Computed values

Calculations on UAs2 (P4/nmm, no. 129) with vdW-DF-cx yield a formation energy of -0.66 eV/atom. In experiments on it, the formation enthalpy is -0.8706 eV/atom (298 K).
With PBE, we obtain for SrZrO3 (Pnma, no. 62) a formation energy of -3.29 eV/atom. Experimentally, it has a formation enthalpy of -1767.3 kJ/mol (298 K).
With optB88-vdW, we obtain for Bi2MnTe4 (R-3m) an isotropic shear modulus of 17.6 GPa, an isotropic Young's modulus of 44.7 GPa, an isotropic Poisson's ratio of 0.267, an elastic constant C11 of 64.0 GPa, an elastic constant C12 of 22.8 GPa and an elastic constant C13 of 21.4 GPa.
With PBEsol, we obtain for wurtzite AlN (P63mc) (remark: the highest polar mode's) a TO phonon at Γ of 662 cm⁻¹. In experiments on it, the zone-centre TO phonon is 667 cm⁻¹ (wurtzite, E1, whisker, Raman scattering).
Calculations on Heusler Ni2ZrAl with LDA yield a magnetic moment of 0.00 μB/atom.
With HSEsol, we obtain for pyrite-type MnSe2 (Pa-3) a spin moment of Mn of 4.43 μB. As measured, MnSe2 (Pa-3) has an ordered moment of 5 μB (pyrite, for Mn).
With SCAN, we obtain for Nb2AlC MAX phase (P63/mmc) (remark: the same as without the splitting, since it is a metal in SCAN) a highest phonon at Γ with LO-TO splitting of 638 cm⁻¹.
With B3LYP, we obtain for HgCr2Se4 (Fd-3m) a formation energy of -0.69 eV/atom.
Calculations on wurtzite-stannite Cu2CdGeS4 with MS2 yield a lattice constant a of 7.691 Å, a lattice constant b of 6.526 Å and a lattice constant c of 6.288 Å. In the lab, it shows a = 7.702, b = 6.549, c = 6.293 Å (orthorhombic wurtzite-like, diffraction, on the paper's own axes).
With PBE+D3, we obtain for BaMnF4 (Cmc21, no. 36) a volume of 16.1 Å³/atom. When BaMnF4 (Cmc21) is measured, the volume is 15.93 Å³/atom (245 K, diffraction).
With HSE06, we obtain for zero-dimensional perovskite Cs4PbBr6 a calculated least direct gap of 4.80 eV. In the lab, it shows an optical gap of 3.9 eV (Pb2+ A-band transition energy).
Calculations on Aurivillius-phase SrBi2Nb2O9 (Cmc21, no. 36) (on the r2SCAN structure) with QSGW yield a calculated band gap of 4.81 eV. Experiment gives it a band gap of 3.43 eV (orthorhombic).
With DD-r2SCANH with spin-orbit coupling, we obtain for chalcopyrite CuGaTe2 (on the r2SCAN+rVV10 structure) a calculated least direct gap of 1.07 eV. Experiment gives it a band gap of 1.23 eV (chalcopyrite).
Calculations on chalcopyrite ZnSiP2 (I-42d, no. 122) (on the r2SCAN+D4 structure) with r²SCAN (remark: of the electrons alone, at long wavelengths) yield a refractive index of 3.08 and a birefringence of 0.0153. Experimentally, it has a refractive index of 3.31 (at 600 nm, in the basal plane, 300 K) and a size of the birefringence of 0.007 (at 2066 nm, 300 K).
Calculations on CsCl-type CsI (Pm-3m) (on the r2SCAN+rVV10 structure) with HISS yield a calculated band gap of 5.35 eV. Experimentally, it has a band gap of 6.2 eV.
Calculations on lacunar spinel GaMo4S8 (F-43m, no. 216) with PBE0 yield a volume of 17.8 Å³/atom. In the lab, GaMo4S8 (F-43m) shows a volume of 17.77 Å³/atom (diffraction).
With B3LYP, we obtain for Cs5P5Se12 (P-4) (on the r2SCAN+rVV10 structure) a calculated least direct gap of 2.77 eV. As measured, Cs5P5Se12 (P-4) has an optical gap of 2.17 eV (approximate absorption edge).
Calculations on C49 ZrSi2 with revPBE+D3 yield a volume of 15.8 Å³/atom. Measurements on it find a volume of 16.79 Å³/atom (diffraction).
With PBEsol, Reuss's bound at 300 K, on the crystal relaxed again in that, we obtain for perovskite YTiO3 (Pnma, no. 62) a bulk modulus of 188 GPa. Experimentally, YTiO3 (Pnma) has a bulk modulus of 163 GPa (orthorhombic perovskite (GdFeO3 type), 295 K, synchrotron powder XRD in diamond-anvil cell).
With PBEsol, we obtain for orthorhombic SiSe2 (Ibam) a calculated band gap of 1.64 eV. In the lab, SiSe2 (phase not stated) shows a band gap of 2.4 eV.
With B3LYP, we obtain for pyrite-type OsS2 a volume of 15.5 Å³/atom. In experiments on it, the volume is 14.79 Å³/atom (diffraction).
With LDA, we obtain for ThOTe (P4/nmm, no. 129) a calculated band gap of 0.00 eV. In experiments on it, the optical gap is 1.45 eV (at an unstated temperature, by optical absorption, on a single crystal).
Calculations on honeycomb Li2IrO3 with RPBE yield a lattice constant a of 5.392 Å, a lattice constant b of 8.573 Å, a lattice constant c of 5.306 Å and a cell angle β of 110.81 degrees. In experiments on it, a = 5.175, b = 8.936, c = 5.119 Å (single crystal, 295 K, single-crystal X-ray diffraction, on the paper's own axes).
Calculations on δ-AlO(OH) (Pmn21, no. 31) with PBE yield an isotropic shear modulus of 130 GPa, an isotropic Young's modulus of 302 GPa, an isotropic Poisson's ratio of 0.167, an elastic constant C11 of 393 GPa, an elastic constant C12 of 67.0 GPa and an elastic constant C13 of 97.0 GPa. As measured, it has a shear modulus of 145.2 GPa (single crystal, Brillouin scattering).